With PBE+U, we obtain for LiCo(SO4)2 (No. 12) (element: Li) a calculated band gap after complete Li removal of 0.05 eV.

Calculations on BaMnCuSb2 (barium manganese copper antimonide) (No. 119) with GGA-PBE yield a net spin moment of 0.8 μB/atom.

With r2SCAN meta-GGA, we obtain for YFe2S4 (P-1) a crystallographic density Dx of 3.58 g/cm³, a formation energy ΔEcp relative to the most competing phases of 91 meV atom⁻¹ and a cohesive energy per atom of 4.73 eV/atom.

Calculations on LiMn3Cr2O8 (lithium manganese chromium oxide) (No. 8) with r2SCAN+U (remark: the magnetic order is undecided) yield a net spin moment of 0.6 μB/atom.

With r2SCAN meta-GGA, we obtain for AcMn4Sn2 intermetallic (No. 136) a net spin moment of 0.0 μB/atom.

Calculations on KMoF4 (potassium molybdenum fluoride) (No. 43) with r2SCAN meta-GGA yield a net spin moment of 0.0 μB/atom.

With r2SCAN meta-GGA, we obtain for K2ZnCl2F2 (No. 139) an atomic volume of 20 Å3/atom.

With r2SCAN meta-GGA, we obtain for ThSnF6 (thorium tin fluoride) (No. 3) an E_form of -3.6 eV/atom.

Calculations on Ba4Ir5Cd (C2/m) with r2SCAN meta-GGA yield a crystallographic density Dx of 10.58 g/cm³, a cohesive energy per atom of 4.71 eV/atom and a total density of states (TDOS) at EF of 0.53 per eV per atom.

Calculations on CsYCdSe3 (cesium yttrium cadmium selenide) (No. 63) with r2SCAN meta-GGA yield a net spin moment of 0.0 μB/atom.

Calculations on Mg4Ni2GeO8 (No. 139) with HSE06 hybrid DFT yield a calculated Eg^dir of 5.29 eV and a crystallographic density Dx of 4.72 g/cm³.

With r2SCAN+U, we obtain for Co2CrAsO6 (No. 146) an E_form of -1.6 eV/atom.

Calculations on Nb2O5 (niobium oxide) (No. 12) with r2SCAN+rVV10 yield a G of 49.5 GPa and a Young modulus of 128 GPa. In the lab, Nb2O5 (P2/m) shows a shear modulus of 58.5 GPa (polycrystal, 295 K, sonic resonance). In the lab, Nb2O5 (phase not stated) shows a Young's modulus of 180 GPa (298 K).

Calculations on KAg3S2 (C2/m) with r2SCAN+rVV10 yield a crystallographic density Dx of 5.46 g/cm³, a formation energy ΔEcp relative to the most competing phases of 16 meV atom⁻¹ and a cohesive energy per atom of 3.24 eV/atom.

Calculations on Ba2Be4Al2O9 (barium beryllium aluminum oxide) (No. 143) with r2SCAN meta-GGA yield a bulk modulus B of 146 GPa.

With r2SCAN meta-GGA, we obtain for Cs2KCd3P3 (cesium potassium cadmium phosphide) (No. 129) a crystallographic density Dx of 4.69 g/cm³, a formation energy ΔEcp relative to the most competing phases of 11 meV atom⁻¹ and a cohesive energy per atom of 2.19 eV/atom.